Computed values

| Formula | Space group | Case | Functional | Remark | Result | observed |
|---|---|---|---|---|---|---|
| Th₃Pa | #221 | (1 1 1) facet | PBE | - | surface energy 1.17 J/m2 | - |
| MgAu₈ | #189 | - | r2SCAN | - | volume 17.5 Å³/atom | - |
| Rb₂CaMgCl₆ | #87 | - | HSE06 | - | calculated band gap 6.71 eV | - |
| GaP with 8×10¹⁶ cm⁻³ C at +0.5% strain | - | - | VASP (PBEsol) | - | binding energy 44.8 meV; rms radius 2.52 nm; freeze-out temperature 158 K | - |
| ordered Mg₀.₅Cd₀.₅ | #51 | - | PBE | - | magnetic moment 0.00 μB/atom | - |
| 4H polytype of SiC containing 10^20.25 Al dopant atoms/cm³ after 2200 °C growth in a 10^−3 bar hydrogen ambient with anion share 1 followed by annealing at 1250 °C | - | - | Our DFT code (r²SCAN) | hydrogen from H2 or its compound with the anion, whichever gives it the lower chemical potential | log10 of the holes per cm³ 19.90; acceptor level 0.160 eV; supersaturation -0.422 eV | - |
| AcCBr | #12 | - | r²SCAN+D4 | - | volume 27.3 Å³/atom | - |
| Li₂SrSnS₄ | #121 | - | HSE06 | - | calculated least direct gap 3.65 eV | optical gap 3.1 eV (at an unstated temperature, from the absorption edge) |
| CaNiO3 | R-3 | - | r²SCAN+U | - | formation energy -1.73 eV/atom | - |
| Mg₂GeS₄ | #227 | - | r2SCAN | - | formation energy -1.06 eV/atom | - |
| olivine LiCdPO₄ | - | - | r2SCAN | - | magnetic moment 0.00 μB/atom | - |
| InRhV₂O₈ | #51 | - | HSE06 | - | calculated band gap 2.50 eV | - |
| Pb₂(BF₄)F₃ | #8 | (0 1 0) facet | r²SCAN+rVV10 | - | semilocal ionisation energy 8.32 eV; semilocal electron affinity 2.52 eV | - |
| NaHoAl₄C₄ | #164 | - | r2SCAN | - | volume 12.9 Å³/atom | - |
| YOF | R-3m | - | r²SCAN+rVV10 | - | formation energy -4.14 eV/atom | formation enthalpy -1235 kJ/mol, or -4.266 eV/atom (powder, 298 K, oxide melt drop solution calorimetry) |
| BaCuN | P42/mmc | (100) surface | r2SCAN | - | surface energy 0.69 J/m2 | - |
| CoTaTe₂ | #156 | - | r2SCAN | - | volume 24.6 Å³/atom | CoTaTe2 (P21/c): volume 22.21 Å³/atom (298 K, diffraction) |
| Cs₂SnO₃ (cesium stannate) | #63 | (1 1 0) facet | vdW-DF-cx | - | surface energy 0.42 J/m2 | - |
| Dy₂Tm₃Pd₂Tl | #121 | - | r2SCAN | 4f moments left out; the magnetic order is undecided | largest atomic moment 0.05 μB; magnetisation 0.04 T; size of the spin polarisation at Fermi level 1 % | - |
| Ag₃NbSe₄ | #215 | - | HSE06 | - | calculated band gap 2.18 eV | - |
| Cs3MgBrCl4 | I4/mcm | gap: HSE06, wavelength: 589, thickness: 500 | r²SCAN+rVV10 with independent particles and HSE06's gap | - | spread of the onset of absorption between polarisations 0.01 eV; absorption coefficient at 589 nm 0.00 per μm; limiting solar efficiency of a film 500 nm thick 0.0 %; electronic permittivity by independent particles 2.68; Abbe number 46.3 | - |
| wurtzite lanthanum nitride | - | - | HSE06 | - | calculated band gap 2.17 eV | - |
| TlCuSc₂Se₄ | #160 | - | r²SCANh | - | magnetic moment 0.00 μB/atom | - |
| Bi₂Hg₅Si₄F₃₆ | #147 | - | HSE06+D3 | - | volume 13.4 Å³/atom | - |
| BCl₃ at 250 °C | - | - | Our DFT code (PBE-D3) | - | reaction energy on oxide -0.57 eV; log10 of the selectivity for oxide -3.17; log10 of the exposure that coats the hole, in Pa·s 1.42 | - |
| BeAl₂Te₄ | #121 | - | HSE06+D3 | - | calculated least direct gap 2.31 eV; density 4.83 g/cm³; energy above competing phases 94 meV/atom | - |
| ordered MgTe₀.₂₅S₀.₇₅ | #187 | - | r²SCAN+rVV10 | - | density 3.40 g/cm³; energy above competing phases 112 meV/atom; cohesive energy 3.79 eV/atom | - |
| ThCu₂Ge₂ | #139 | - | r2SCAN | - | formation energy -0.52 eV/atom | - |
| H3CO–Si(O)(O)–Si–SH dimers at −1% strain | - | - | r²SCAN ΔSCF with a full core hole | - | Si 2p shift of the left atom 2.58 eV; Si 2p shift of the right atom 0.78 eV | - |
| GaP–10% InP solid solution with 10^19.1 cm⁻³ Be doping, grown at 1000 °C (anion share 0.45) | - | - | VASP (PBEsol with hybrid band edges) | in holes, at the solubility limit | log10 of the doping limit per cm³ 19.33 | - |
| CaAl₆ | #65 | - | r2SCAN | - | calculated band gap 0.00 eV | - |
| CaPd₇Sb | #123 | - | r2SCAN | - | magnetic moment 0.00 μB/atom | - |